Calculated properties

RbTlSe (space group P-43m) by r²SCAN+rVV10 => bulk modulus 22 GPa
Ba2Ag2NiO2S2 (space group No. 139) by r2SCAN => volume 18.7 Å³ per atom
BeGeF4 (space group No. 11) by HSE06+D3 => computed band gap 6.61 eV
CaBiS2I (space group No. 12) by vdW-DF-cx => energy of formation -1.16 eV per atom
ZrS2I2 (space group No. 12) by rev-vdW-DF2 => energy of formation -1.00 eV per atom
magnesiochromite (magnesium chromite) by PET-OMat, quasi-harmonic to first order, on a structure that the potential relaxed and DFT didn't => mean linear thermal expansion at 300 K by a learned potential 5.8 10⁻⁶/K, mean linear thermal expansion from 300 to 1000 K by a learned potential 7.6 10⁻⁶/K, mean Grüneisen parameter at 300 K by a learned potential 1.01, thermal pressure coefficient at 300 K by a learned potential 2.76 MPa/K, thermal expansion along a at 300 K by a learned potential 5.8 10⁻⁶/K, thermal expansion along b at 300 K by a learned potential 5.8 10⁻⁶/K [experiment: linear thermal expansion coefficient = 5.5 10⁻⁶/K (295 K, compiled room-temperature measurements), linear thermal expansion coefficient = 7.16 10⁻⁶/K (298 to 773 K)]
Hf2Br6Cl (space group No. 12) by r²SCAN+rVV10 => energy of formation -1.60 eV per atom
RbAu3O2 (space group No. 164) by PBE => net moment 0.00 μB per atom
Rb3Fe2O6 (space group No. 1) by r²SCAN+U => net moment 0.09 μB per atom
AgMnF6 (space group P-1) by PBE => largest atomic moment 2.20 μB, magnetisation 0.21 T, lead of parallel spins over the best other order 28 meV per magnetic atom
CaRh2Zn3 (space group No. 191) by r2SCAN => shear modulus 45 GPa, Young's modulus 120 GPa
Fe2AlO4 (space group No. 74) by r²SCAN+U => splitting of the conduction edge between the spins 0.00 eV